Formula & Symmetry & Case & Theory & Remark & Static relative permittivity & expt. \\
\hline
CaZnC₂N₄ & R3̄m & 1 + 1 superlattice & DFT-PBEsol & - & 16.3 & - \\
Ga₂Se₃ (gallium selenide) & I4₁md & - & DFT-r2SCAN & - & 8.0 & - \\
8H-SiC & - & -1.5% uniaxial strain along [1-100] & DFT-r2SCAN & - & 9.9 & unstrained SiC (4H, P63mc): static permittivity 9.66 (300 K) \\
Li2CdSnS4 & I-42m & -3% biaxial strain in the (001) plane & DFT-r2SCAN & - & 7.6 & - \\
Li2HgGeS2Se2 & C2 & - & DFT-PBEsol & doubtful & 11.3 & - \\
RbZn₂AlS₄ (rubidium zinc aluminum sulfide) & I4̄2m & - & DFT-PBEsol & - & 10.3 & - \\
K₂CaSnGeS₄ & Cm & - & DFT-r2SCAN & - & 25.6 & - \\
Y₂SH₄ & R3̄m & - & DFT-r2SCAN & - & 16.2 & - \\
MgZn4STe4 & I-4 & - & r2SCAN+D3(BJ) & - & 9.6 & - \\
NaAlSnPbO₆ & R3 & - & DFT-PBEsol & doubtful & 12.9 & - \\
Ag₃TiF₇ (silver titanium fluoride) & R3m & -1% uniaxial strain along [11-20] & DFT-r2SCAN & - & 9.1 & - \\
Sr2ScNbO6 & C2/m & - & DFT-r2SCAN & - & 41.1 & - \\
La₃CuSnSe₇ (lanthanum copper tin selenide) & P6₃ & -1.2% biaxial strain in the (0001) plane & DFT-PBEsol & doubtful & 18.2 & - \\
Sc₂InAl₂N₅ (scandium indium aluminum nitride) & C2/m & +1% biaxial strain in the (001) plane & DFT-PBEsol & - & 46.8 & - \\
LiNbO3-type MgTiO3 & R3c & - & r2SCAN+D3(BJ) & - & 21.7 & MgTiO3 (R-3): static permittivity 17 (ceramic, at 1 MHz) \\
Cs4Na2Li2TeSe3 & Fmm2 & - & DFT-r2SCAN & - & 11.8 & - \\
BaO (barium oxide) & P6₃mc & - & DFT-PBEsol & - & 20.9 & BaO (Fm-3m): static permittivity 34 (dielectric measurement up to radio frequencies) \\
AgAlSnTe₄ (silver aluminum tin telluride) & I4̄ & - & DFT-r2SCAN & doubtful & 11.6 & - \\
LiBeBi intermetallic & P6₃mc & - & DFT-PBEsol & doubtful & 22.5 & - \\
chalcopyrite MgSiN₂ & - & - & DFT-r2SCAN & - & 8.5 & MgSiN2 (Pna21): static permittivity 9.5 (powder) \\
monoclinic wolframite ScNbO₄ & - & +3% biaxial strain in the (001) plane & r2SCAN+D3(BJ) & - & 25.3 & - \\
Zn₃Se₂Te & P3m1 & - & PBEsol+U+D4 & doubtful & 10.5 & - \\
AuPbAsO4 & P-1 & - & DFT-PBEsol & - & 14.0 & - \\
CdMg₆S₇ (cadmium magnesium sulfide) & R3m & - & DFT-PBEsol & - & 7.0 & - \\
Cs₂LiScCl₆ (cesium lithium scandium chloride) & P3̄m1 & on the lattice of Cs2LiAlCl6 & DFT-r2SCAN & - & 6.8 & - \\
Cd₃HgF₈ (cadmium mercury fluoride) & Pm & - & DFT-r2SCAN & - & 12.3 & - \\
MgPdO3 & P6322 & - & DFT-r2SCAN & - & 12.0 & - \\
ZnGa₄P₄S & R3m & - & DFT-PBEsol & - & 12.0 & - \\
Ba₂LaTaO₆ (barium lanthanum tantalum oxide) & C2/m & -1% biaxial strain in the (001) plane & DFT-r2SCAN & - & 34.9 & unstrained Ba(La0.5Ta0.5)O3 (alloy): static permittivity 37 (ceramic, microwave frequency) \\
LiCd₂InSe₄ (lithium cadmium indium selenide) & I4̄2m & - & DFT-PBEsol & doubtful & 9.9 & - \\
Ba3Br5Cl & Amm2 & - & r2SCAN+D3(BJ)-ATM & - & 13.4 & - \\
GaAl4Sb5 & I-4m2 & - & DFT-r2SCAN & doubtful & 12.4 & - \\